[optPBE-vdW] CdHfF6 (Fm-3m), (001) surface, 4.2 Å film: ionization potential = 9.34 eV
[HSEsol] hematite (ferric oxide), (11-20)-oriented surface, 9.4 Å film: ionization potential = 6.11 eV [lab value: Fe2O3 (hematite (alpha, corundum type), R-3c): ionisation energy 6.6 eV (film, photoelectron spectroscopy)]
[hybrid DFT (HSE06)] As2In3P(100) surface (I-4m2), 4.3 Å film: ionization potential = 5.52 eV
[OFR2] SnS (Cmc21), sheet, 1 layer: ionization potential = 4.73 eV [lab value: SnS (Pnma): ionisation energy 4.71 eV (single crystal, 300 K, XPS)]
[r2SCAN+D3(BJ)] SbBO3, sheet: ionization potential = 6.12 eV
[rev-vdW-DF2] GaInSe2 (P3m1), sheet, 1 layer (remark: doubtful): ionization potential = 6.03 eV
[r2SCAN+D3(BJ)] BaGaGeH(11-20) surface (P3m1), 10.8 Å film: ionization potential = 3.60 eV
[rMS-RPBEl] NaAgCdSe2 (P3m1), (11-20) surface, 4.3 Å film: ionization potential = 4.50 eV